DFT results

In the lab, HfFe6Ge6 (P6/mmm) shows a volume of 13.48 Å³/atom (diffraction). Within PET-OMat-S (machine-learned potential), HfFe6Ge6 (space group P6/mmm) is found to have a volume of 13.7 Å³ per atom.
In experiments on ScGa (Cmcm), the volume is 19.98 Å³/atom (diffraction). ScGa (space group Pm-3m) was studied in CHGNet 0.3.0 (machine-learned potential), where its volume equals 18.8 Å³ per atom.
Within PET-OMAD-S (machine-learned potential), Ge1 Sn2 Te3 (space group P-3m1, no. 164) is found to have a volume of 29.1 Å³ per atom.
Within DFT (r2SCAN), the tin cadmium selenide SnCdSe2 (space group P4/mmm, no. 123) (+2.4% strain applied along the [001] axis) is found to have a volume of 25.4 Å³ per atom.
Within DFT (PBE), PbSrZr2O6 (space group P4/mmm) (at 9 GPa) is found to have a volume of 13.9 Å³ per atom.
Within PET-MAD-S 1.6 (machine-learned potential), Zn3S2Se (space group P3m1) (-4.5% biaxial strain in the (0001) plane) is found to have a volume of 19.3 Å³ per atom.
the scandium ruthenium germanide ScRuGe (space group P-62m, no. 189) was studied in DFT (PBE), where its volume equals 16.4 Å³ per atom.
Experiment gives Ni2SiO4 (Fd-3m) a volume of 9.30 Å³/atom (293 K, diffraction). Ni2SiO4 (nickel orthosilicate) (space group Fd-3m, no. 227) (in the ferromagnetic phase) was studied in DFT (PBEsol), where its volume equals 9.2 Å³ per atom.